DFT results

Compound	Method	Volume [A^3/atom]	measured
cubic Laves phase SmRh2	rev-vdW-DF2	18.0	volume 17.86 Å³/atom (diffraction)